compound, symmetry, system, method, remark, result, lab value
trirutile magnesium tantalate, -, "(001) surface, 13.9 Å thick", HSE06@PBE, -, computed E_g^dir 4.734 eV, bulk MgTa2O6 (P42/mnm): band gap = 4.28 eV (absorption edge in optical transmission)
BiSb3Se2Te4, -, sheet, PET-OMat-S+D3(BJ) (machine-learned potential), -, ΔH_f -0.12 eV per atom, -
MgCdZn2O4, Amm2, -, PBEsol, -, hole effective mass m_h* harmonically averaged over directions 0.476 m_0; modulus of rigidity (Hill average) 26.55 GPa; E_VRH 73.91 GPa, -
Cu3SbSe4, "I-42m, No. 121", "point defect I_Se, sublattice concentration 1/16", PBE+D3(BJ), doubtful: it includes the strain energy of another functional's geometry, substitutional energy 0.04 eV, -
CdHgSSe, "R3m, No. 160", "(11-20) surface, 8.6 Å thick", PET-OMAD-S (machine-learned potential), -, γ_surf 0.26 J/m2, -
TiGeO4, Cmmm, "(100) surface, 12.8 Å film", PBEsol, -, electron affinity (EA) 6.02 eV, -
GST124, -, sheet, PBE, -, unit cell dimension a 4.299 Å; nearest-neighbor distance averaged over all atoms 3.011 Å; out-of-plane distance between the outermost atoms 10.88 Å; average distance between Ge and its 6 nearest neighbours 3.014 Å, -
YNbSi4, Amm2, -, PET-OMAD-S (machine-learned potential), -, atomic volume 16.8 Å³ per atom, -